Simulation summary

Formula & Space group & Case & Functional & Atomic volume [Å³/atom] & expt. \\
\hline
Ti2NbCN2 & I4/mmm & - & GGA-PBEsol & 9.9 & - \\
rock-salt SrTe & Fm-3m & - & r²SCAN & 37.6 & - \\
hcp hafnium & - & - & r²SCAN & 22.3 & volume = 22.35 Å³/atom (diffraction) \\
zinc-blende GaAs & F-43m & - & GGA-PBE & 24.0 & volume = 22.59 Å³/atom (diffraction) \\
calcite-type cadmium carbonate & - & at 6 GPa & PET-OMAD-S (machine-learned potential) & 10.8 & CdCO3 (R-3c) at ambient pressure: volume = 11.39 Å³/atom (diffraction) \\
lithium bismuth antimonide (Li$_{6}$BiSb) & Pmmn & 2 + 2 superlattice & r²SCAN & 18.0 & - \\
lanthanum rhodium boride (LaRh$_{3}$B$_{2}$) & P6/mmm & - & GGA-PBEsol & 13.4 & volume = 13.63 Å³/atom (diffraction) \\
wurtzite ZnS & P63mc & - & GGA-PBEsol & 19.2 & volume = 19.81 Å³/atom (diffraction) \\